Simulation summary

Formula & Space group & Case & Method & Result & lab value \\
\hline
orthorhombic SrIrCo & Imma & - & PBEsol+SOC & DOS within ~0.2 eV of E$_{F}$ 1.266 states/eV per atom; largest single-site spin moment (m$_{max}$) 1.462 μB; maximum absolute m$_{orb}$ over all atomic sites 0.180 μB & - \\
hexagonal manganese(II) telluride (MnTe) & P6$_{3}$/mmc & (0001) plane strained biaxially by +2% & DFT (PBEsol) & DOS within ~0.2 eV of E$_{F}$ 0.404 states/eV per atom; mean magnitude of the group velocity on the Fermi surface 2.912 10⁵ m/s; largest single-site spin moment (m$_{max}$) 3.804 μB; elastic strain energy 3.592 meV per atom; mean biaxial stress (tension positive) 1.433 GPa & unstrained MnTe (hexagonal NiAs type, P63/mmc): ordered moment 4.8 μB (for Mn, neutron diffraction) \\
tetragonal V$_{2}$Co & I4/mcm & - & hybrid DFT (HSE06) & DOS within ~0.2 eV of E$_{F}$ 0.697 states/eV per atom; Voigt–Reuss–Hill shear modulus 51.75 GPa; E$_{Hill}$ 144.7 GPa; single-crystal elastic constant C11 338.1 GPa; single-crystal elastic constant C12 231.6 GPa; single-crystal elastic constant C13 142.1 GPa & - \\
Ti2PtAl3 & R-3m & - & DFT (LDA) & DOS within ~0.2 eV of E$_{F}$ 0.980 states/eV per atom & - \\